First-principles data

Compound	Symmetry	System	measured	Theory	Remark	Average volume per atom [Å³ per atom]
δ′-Ti2N	-	-1% biaxial strain in the (001) plane	unstrained Ti2N (I41/amd): volume 12.58 Å³/atom (diffraction)	PET-OMAD-S (machine-learned potential)	-	12.2
PdRuSi2	#11	-	-	MACE-MPA-0 (machine-learned potential)	-	14.2
Zr2NbHfSi4	#6	-	-	PET-OMat-S (machine-learned potential)	-	17.0
tetragonal Mn2Sb	#129	+3% uniaxial strain along [001]	unstrained Mn2Sb (P4/nmm): volume 18.17 Å³/atom (diffraction)	PET-OMat-S (machine-learned potential)	-	17.1
BeO	P42/mnm	-1% biaxial strain in the (001) plane	unstrained BeO (P42/mnm): volume 6.97 Å³/atom (diffraction)	PBEsol+D3	-	7.0
HfPtSi	F-43m	-	HfPtSi (Pnma): volume 15.91 Å³/atom (diffraction)	PET-OMat-S (machine-learned potential)	-	18.8
InBN2	P-4m2	+1.5% uniaxial strain along [110]	-	DFT-LDA	-	9.8
TiSiN2O	#9	-	-	DFT-LDA	-	13.9
face-centered cubic Rh	-	-	volume 13.75 Å³/atom (diffraction)	SevenNet-0 (machine-learned potential)	-	14.3
Pt2GeSi2	#139	-	-	MACE-MPA-0 (machine-learned potential)	doubtful: it relaxed to a cell whose proportions differ from the given one's by over 8%	16.7
ordered Hf0.25Zr0.75N	#12	-	-	SevenNet-0 (machine-learned potential)	-	12.2
ZrReS2Te2	P-6m2	at 1.5 GPa	-	rev-vdW-DF2	-	21.9
CdZnAsI	#160	-3% biaxial strain in the (0001) plane	-	DFT-LDA	-	27.0
w-BN	P63mc	+1.5% uniaxial strain along [0001]	unstrained BN (F-43m): volume 5.91 Å³/atom (diffraction)	DFT (PBE)	-	6.1
MoCo9	#187	-	-	PET-OMat-S (machine-learned potential)	-	11.4
CuS	#131	-	CuS (P63/mmc): volume 17.01 Å³/atom (diffraction)	optB88-vdW	-	18.6
TlSe-type In0.5Ga0.5Se	#140	-1.5% biaxial strain in the (110) plane	-	DFT (r2SCAN)	-	25.6
ordered Hf0.8Zr0.2O2	#12	at 10 GPa	-	SevenNet-l3i5 (machine-learned potential)	-	10.6
HfSe2	P21/c	-	-	PBE+D3(BJ)	-	22.3
Sc2YInO6	R3	+1.5% biaxial strain in the (0001) plane	-	DFT (r2SCAN)	-	12.8
InAl2GaO6	#146	-	-	DFT (r2SCAN)	-	9.7
GaAl2N3	#186	-	-	PET-MAD-S 1.6 (machine-learned potential)	-	10.7
NaAgCl2	P4/mmm	-	-	DFT (PBE)	-	22.8
FeCoNi	#38	+1.5% biaxial strain in the (001) plane	-	DFT (PBEsol)	-	10.8
Sr2ZrNbO6	P4/mmm	-	-	DFT (PBE)	-	14.0
VAlO3	#148	-1.5% biaxial strain in the (0001) plane	-	DFT (PBEsol)	-	9.1
GeSi3C3Sn	#6	+0.75% uniaxial strain along [001]	-	DFT (r2SCAN)	-	14.1
κ-Co3AlC	#221	-	-	DFT (PBE)	-	10.3
MgAl	R-3m	-	-	EAM (force field)	-	19.1
B3 BeTe	-	-	-	DFT (PBE)	-	22.8
CaHgOS	#186	+1.6% biaxial strain in the (0001) plane	-	DFT-LDA	-	19.3
L21 AuCuZn2	-	-	volume 14.38 Å³/atom (diffraction)	DFT (PBE)	-	14.7